Computed values

| Compound | Space group | System | experiment | Functional | Volume [A^3/atom] |
|---|---|---|---|---|---|
| Ca2GaNbO6 | I4/m | - | - | DFT-HSE06 | 11.5 |
| brookite TiO₂ | Pbca, no. 61 | ε_[100] = +0.75%, uniaxial | unstrained TiO2 (Pbca): volume 10.72 Å³/atom (diffraction) | DFT-PBEsol | 10.7 |
| La6GePb2 | Amm2 | - | - | DFT-PBEsol | 31.1 |
| W₃Si₅C₈ | P3m1, no. 156 | - | - | DFT-r2SCAN | 11.3 |
| GeInSbTe4 | Cm | - | - | r²SCAN+rVV10 | 30.8 |
| V₂AlC | R3m, no. 160 | - | - | DFT-PBEsol | 11.8 |
| Li₂GeBr₄ | I4/mmm, no. 139 | - | - | DFT-r2SCAN | 29.4 |
| HfWMn₄ | F4̄3m, no. 216 | - | - | SevenNet-l3i5 (machine-learned potential) | 13.4 |
| NbSi₃C₄ | Amm2, no. 38 | 6 GPa | - | DFT-PBEsol | 11.0 |
| FePt₃Ni₁₂ | P4/mmm, no. 123 | 4 GPa | - | MACE-MPA-0 (machine-learned potential) | 11.8 |
| Pd4Cu3Ge | I4/mmm | - | - | DFT-r2SCAN | 13.5 |
| AuRh7 | Fm-3m | -1.2% uniaxial strain along [110] | - | DFT-HSE06 | 13.9 |
| AuAlTe2 | I-42d | - | - | DFT-PBEsol | 29.5 |
| Y₄Zn₃Ga | R3̄m, no. 166 | 3 GPa | - | SevenNet-0 (machine-learned potential) | 22.0 |
| FePtNi14 | Amm2 | -1.5% biaxial strain in the (100) plane | - | DFT-r2SCAN | 10.8 |
| V5Pd | P4/mmm | +0.8% biaxial strain in the (001) plane | - | MEAM (force field) | 14.2 |